| Crystal | Symmetry | Case | Theory | Remark | Result | experimental value |
|---|---|---|---|---|---|---|
| HfO₄V | P2₁, #4 | FM spin arrangement | TPSS | - | largest local magnetic moment (spin contribution) 0.851 μB | - |
| Ba₂O₆PbSn | P4/mmm, #123 | (001) biaxial strain, ε = +1.5% | DFT (PBE) | - | elastic strain energy 4.792 meV per atom; average in-plane stress (σ_xx + σ_yy)/2 (tensile > 0) 3.385 GPa | - |
| lithium iron dioxide (LiFeO₂) | R3m, #160 | - | DFT (PBEsol) | not the ground state | theoretical bandgap 0.00 eV | - |
| B2 CoFe | - | - | EAM (force field) | - | energy relative to the P2/c phase 4.46 meV per atom | - |
| GeSi₁₁ | Pmm2, #25 | ε_[010] = +3%, uniaxial | GFN1-xTB (tight binding) | - | mean atomic volume 22.5 Å³ per atom | - |
| InN₂Sc | P3m1, #156 | ε_[1-100] = +1%, uniaxial | DFT (PBEsol) | - | a-axis lattice constant 3.560 Å; unit cell dimension c 5.435 Å; ρ 5.264 g/cm³; ⟨d_NN⟩ 2.112 Å; distance from nitrogen to the closest atom in its first coordination shell 2.094 Å; longest N bond length in the first coordination shell 2.180 Å | - |
| BiF₄K | Cmmm, #65 | - | r2SCAN meta-GGA | doubtful | conduction-band effective mass 1.11 m_e | - |
| rock-salt zirconium(III) nitride | - | - | DFT (PBE) | without LO-TO splitting | maximum zone-center phonon frequency (no LO-TO splitting) 477 cm^-1 | - |
| Ga₅N₆Sc | Cm, #8 | - | GFN1-xTB (tight binding) | - | lowest Γ-point phonon frequency excluding acoustic modes (imaginary reported as negative) 71.46 cm^-1 | - |
| C₂Nb₂TaV | Cm, #8 | - | DFT (PBEsol) | doubtful: it includes the strain energy of another functional's geometry | E_form -0.52 eV per atom | - |
| 4H-carborundum | P6₃mc, #186 | (11-20) biaxial strain, ε_∥ = +2%, ε_⊥ = 0 | PBE0@PBE | - | theoretical direct band gap 4.914 eV | unstrained SiC (3C, F-43m): smallest direct gap = 6.0 eV (298 K) |
| Ba₄Hf₅O₁₅Pb | P4/mmm, #123 | - | r2SCAN meta-GGA | - | harmonic mean of the directional hole effective masses 1.749 m_e | - |
| Ga₄N₃P | Amm2, #38 | - | PET-OMat-S (machine-learned potential) | - | lowest Γ-point phonon frequency excluding acoustic modes (imaginary reported as negative) 99.81 cm^-1 | - |
| NiO₆Rb₂Si₂ | C222₁, #20 | - | r2SCAN meta-GGA | - | total magnetic moment per atom 0.18 μ_B/atom | - |
| Br₂HfN₂Zr | - | nanosheet, +6% in-plane uniaxial strain perpendicular to the shortest lattice vector, other dimensions fixed | DFT (PBE) | - | harmonic mean of the directional hole effective masses 1.379 m_e | - |
| GeHf₂O₆ | C222, #21 | under 2 GPa pressure | DFT (PBE) | - | conduction-band effective mass 0.61 m_e | - |
| BaRbFe4As4 | Cmmm | spins alternating (001) planes | DFT (PBE) | - | ρ 6.037 g/cm³; ⟨d_NN⟩ 2.566 Å | - |
| AsIn₂Sb | P-4m2, #115 | under 2 GPa pressure | DFT (PBE) | - | relative change in volume ΔV/V_0 -4.215 % | - |
| AsBeCu | P6₃/mmc, #194 | - | DFT (PBE) | - | E_form 0.19 eV per atom | - |
| Cd₂F₆Hg | P-3m1, #164 | - | DFT (PBEsol) | - | Voigt–Reuss–Hill shear modulus 25.61 GPa; aggregate Young's modulus Y (VRH) 71.10 GPa; C11 138.7 GPa; C12 84.70 GPa; C13 94.43 GPa | - |
| Cu3S2Se | P3m1 | at 3 GPa | DFT (PBEsol) | - | C33 133.8 GPa; C44 10.14 GPa; Voigt-Reuss-Hill Poisson ratio ν_VRH 0.448; longitudinal acoustic velocity (polycrystalline average) 4.728 km/s; transverse acoustic velocity v_T in polycrystalline form 1.454 km/s; Θ_D (elastic) 191.0 K | - |
| Ge₄Hf₂NbTa | Pmmm, #47 | at the lattice parameters of TaHf₂NbSi₄ | PBE+rVV10L | - | electronic DOS in a window of about ±0.2 eV centered on the Fermi energy 0.421 states/eV per atom | - |
| BiIn | P4/mmm, #123 | - | DFT (PBEsol) | - | mean atomic volume 28.6 Å³ per atom | BiIn (P4/nmm): volume = 29.88 Å³/atom (diffraction) |
| MnNaO₈W₂ | P2/c, #13 | - | PBE+U | - | largest local magnetic moment (spin contribution) 3.880 μB | - |
| CaIn₂Te₄ | I-4, #82 | - | SevenNet-l3i5+D3(BJ) (machine-learned potential) | - | C11 49.46 GPa; C12 18.50 GPa; C13 14.90 GPa; C33 13.13 GPa; C44 3.73 GPa | - |
| zinc-blende AlP | F-43m | -1% biaxial strain in the (001) plane | DFT (PBE) | - | mean atomic volume 20.9 Å³ per atom | - |
| Heusler CuRh₂Sn | - | - | DFT-LDA | - | theoretical bandgap 0.00 eV | - |
| In₆NP₃Sb₂ | P3m1, #156 | ε_[1-100] = -0.8%, uniaxial | PET-OMat-S (machine-learned potential) | - | elastic strain energy 0.283 meV per atom; longitudinal stress in uniaxial tension (+) or compression (−) -0.412 GPa | - |
| Ag₄Li₂O₃ | P-3m1, #164 | under 8 GPa pressure | DFT (PBEsol) | - | a-axis lattice constant 2.988 Å; unit cell dimension c 13.32 Å; ρ 7.952 g/cm³; ⟨d_NN⟩ 2.122 Å; distance from lithium to the closest atom in its first coordination shell 1.859 Å; longest Li bond length in the first coordination shell 1.859 Å | - |
| hexagonal zinc telluride | P6₃mc, #186 | - | MACE-MPA-0 (machine-learned potential) | - | E_form -0.50 eV per atom | ZnTe (cubic, F-43m): formation enthalpy = -120 kJ/mol |
| O₄SiSn | C2, #5 | (010) biaxial strain, ε = +1% | DFT-LDA | - | longest Sn bond length in the first coordination shell 1.932 Å; strain perpendicular to the (010) plane -0.655 % | - |
| AgF₃Rb | Pm-3m, #221 | Cmmm starting structure | PBE+D3(BJ) | doubtful: it includes the strain energy of another functional's geometry | E_form -1.88 eV per atom | - |